Simulation summary

Compound & Space group & Case & Theory & Result & measured \\
\hline
hexagonal Mn5Si3 & No. 193 & - & r²SCAN+D3 & ΔE_f -0.42 eV per atom & formation enthalpy -48 kcal/mol (D88, 298 K) \\
L12 FeNi3 & - & - & r²SCANh & volume 11.0 Å³/atom & volume 11.14 Å³/atom (diffraction) \\
KAg2PS4 & No. 121 & - & B3LYP & theoretical lowest direct bandgap 3.47 eV & - \\
Co2VGa & No. 225 & - & RPBE & local spin moment on Co 0.98 Bohr magnetons; local spin moment on V 0.14 Bohr magnetons & - \\
K3CdB5O10 & No. 14 & - & optB88-vdW & volume 13.5 Å³/atom & volume 13.75 Å³/atom (296 K, diffraction) \\
zinc-blende AlAs & F-43m & - & revPBE+D3 & high-frequency dielectric constant 9.06 & electronic permittivity 8.18 (zincblende) \\
rock-salt CsF & Fm-3m & - & LDA & isotropic shear modulus 12.0 GPa; polycrystalline elastic modulus E 32.2 GPa; aggregate Poisson's ratio 0.341; C11 66.9 GPa; C12 17.3 GPa; C13 17.3 GPa & shear modulus 9.61 GPa (NaCl structure, polycrystal, 298 K, Voigt-Reuss-Hill average of single-crystal constants, from single-crystal elastic constants), Young's modulus 25.41 GPa (NaCl structure, polycrystal, 298 K, Voigt-Reuss-Hill average of single-crystal constants, from single-crystal elastic constants), Poisson's ratio 0.323 (NaCl structure, polycrystal, 298 K, Voigt-Reuss-Hill average of single-crystal constants, from single-crystal elastic constants), C11 44.06 GPa (NaCl structure), C12 13.8 GPa (NaCl structure, single crystal, 298 K, adiabatic, ultrasonic) \\
C15 GdFe2 & - & - & optB88-vdW & unit cell dimension a 7.254 Å & a = 7.43 Å (MgCu2 type, powder, X-ray diffraction) \\
ZnCr2Se4 & Fd-3m & - & r²SCAN & volume 20.9 Å³/atom & - \\
NaCl-type lithium hydride & - & - & r²SCAN+rVV10 & highest zone-center phonon frequency with LO-TO splitting 1129 cm⁻¹; LO phonon frequency at Γ 1129 cm⁻¹ & zone-centre LO phonon 1114 cm⁻¹ \\
yuanjiangite (AuSn) & - & - & PBEsol & ΔE_f -0.20 eV per atom & formation enthalpy -30.5 kJ/mol (hexagonal, 298 K) \\
Li2EuGeS4 & No. 121 & r2SCAN-optimized structure & HSE06 & theoretical lowest direct bandgap 2.19 eV & - \\
α-silver gallate & No. 166 & - & PET-OMat, Reuss's bound at 300 K, on a structure that the potential relaxed and DFT didn't & bulk modulus K 122 GPa & bulk modulus 169 GPa (3-layer polytype, powder, synchrotron XRD to 9.7 GPa) \\
L12 HfRh3 & - & - & vdW-DF-cx & ΔE_f -0.75 eV per atom & - \\
Na2Mg(CO3)2 & No. 148 & - & r²SCAN & C33 110 GPa; C44 26.4 GPa; C66 69.6 GPa & - \\
zabuyelite (Li2CO3) & C2/c & - & BEEF-vdW & theoretical lowest direct bandgap 5.44 eV & optical gap 7.5 eV (roughly, between 7.1 and 7.6 eV by the onset's assumed shape, at 295 K, by reflection electron energy loss spectroscopy) \\
ruthenia & No. 205 & - & r²SCAN & cohesive energy 5.10 eV per atom & RuO2 (P42/mnm): cohesive energy 5.02 eV per atom (heats of formation) \\
AgPd(IO3)3 & No. 2 & - & vdW-DF-cx & ΔE_f -0.34 eV per atom & - \\
LiCa3OsO6 & R-3c & - & vdW-DF-cx & volume 11.9 Å³/atom & volume 12.17 Å³/atom (290 K, diffraction) \\
iridium & - & - & HSE06 & unit cell dimension a 3.825 Å & a = 3.839 Å (293 K) \\
HfMo2 & Fd-3m & - & PBE0 & volume 17.8 Å³/atom & volume 17.90 Å³/atom (diffraction) \\
cobalt(II) chromite spinel & - & - & AM05 & net magnetization 0.00 μB/atom & saturation moment per atom 0.0257 μB (spinel, 0 K) \\
B2 thallium monochloride & - & - & B3LYP & highest zone-center phonon frequency with LO-TO splitting 145 cm⁻¹; LO phonon frequency at Γ 145 cm⁻¹ & zone-centre LO phonon 158 cm⁻¹ (infrared reflectivity oscillator fit) \\
HgSb4S8 & C2/c & - & PBE & ΔE_f -0.23 eV per atom & - \\
LaTi2Al20 & Fd-3m & - & BEEF-vdW & ΔE_f -0.25 eV per atom & - \\
cubic boron monophosphide & - & - & rVV10 & unit cell dimension a 4.566 Å & a = 4.536 Å (zinc blende, powder, X-ray diffraction) \\
KV4O10 & Cmcm & - & vdW-DF2 & net magnetization 0.07 μB/atom & - \\
iridium disulphide & No. 62 & r2SCAN-optimized structure & G0W0 from r²SCAN & theoretical energy gap 1.01 eV & band gap 0.9 eV (powder, 300 K, optical absorption) \\
γ-dinickel orthosilicate & - & - & r²SCAN+D4 & bulk modulus K 237 GPa & bulk modulus 233 GPa (ringwoodite (spinel), anhydrous, from compression, K' fixed at 4.8) \\
wolframite indium orthotantalate & - & - & LAK & C33 312 GPa; C44 81.9 GPa; C66 71.0 GPa & - \\
bismuth zinc oxyborate & No. 32 & r2SCAN-optimized structure & G0W0 from PBE & theoretical energy gap 4.12 eV & Bi2ZnB2O7 (phase not stated): band gap 3.03 eV \\
AlB2-type TiB2 & P6/mmm & - & revPBE & ΔE_f -1.04 eV per atom & formation enthalpy -294.1 kJ/mol (298 K, calorimetry) \\